DFT results

Task: estimate the GGA-PBEsol result for Au2NiPd3 (P4/mmm, tetragonal) (magnetic moments reversed on every other (100) plane).
Answer: V/N 14.7 Å³/atom

Task: estimate the GGA-PBEsol result for AgCNSe (Pnnm, orthorhombic).
Answer: V/N 21.8 Å³/atom

Task: estimate the HSE06+D3 result for 2H-SnS2 (P-3m1).
Answer: V/N 23.4 Å³/atom

Task: estimate the PET-OMat-S (machine-learned potential) result for Ag4CuNiSn2 (Pm, monoclinic) (uniaxially strained by +0.5% along [100]).
Answer: V/N 17.6 Å³/atom

Task: estimate the SevenNet-l3i5 (machine-learned potential) result for C3HfSiTa2 (R3m, rhombohedral).
Answer: V/N 12.1 Å³/atom

Task: estimate the r²SCAN result for Mn3Pt (Pm-3m, cubic) (ferromagnetic alignment) (remark: doubtful).
Answer: V/N 15.2 Å³/atom

Task: estimate the MACE-MPA-0 (machine-learned potential) result for Ga2In2P5Y (Immm, orthorhombic).
Answer: V/N 19.8 Å³/atom

Q: What does SevenNet-0 (machine-learned potential) give for BiCa2O6Os (R-3, rhombohedral)?
A: The V/N is 14.2 Å³/atom.

Task: estimate the EAM (force field) result for Ti4PtNiAl6 (Imm2) (+1% biaxial strain in the (001) plane).
Answer: V/N 16.3 Å³/atom

Experiment gives MgS (Fm-3m) a volume of 17.61 Å³/atom (diffraction).
Task: estimate the LDA result for rock-salt MgS (Fm-3m).
Answer: V/N 17.3 Å³/atom

Q: What does GFN1-xTB (tight binding) give for Al4As3Ga2P3 (Pm, monoclinic) (ε_biax = -1% in the (001) plane)?
A: The V/N is 21.6 Å³/atom.

Task: estimate the rev-vdW-DF2 result for gamma-nitrogen (N) (remark: doubtful).
Answer: V/N 20.4 Å³/atom

Q: What does r²SCAN give for BaClLuTe2 (P4/mmm, tetragonal)?
A: The V/N is 35.2 Å³/atom.

Task: estimate the PET-OMAD-S (machine-learned potential) result for Al3In3N3P2Sb (Pmm2, orthorhombic).
Answer: V/N 18.2 Å³/atom

Q: What does GGA-PBEsol give for Ga6LiNi (P4/mmm, tetragonal)?
A: The V/N is 16.9 Å³/atom.

Task: estimate the PET-MAD-S 1.6 (machine-learned potential) result for CdPb3Te4 (R-3m, rhombohedral) (ε_biax = -1.2% in the (0001) plane).
Answer: V/N 32.9 Å³/atom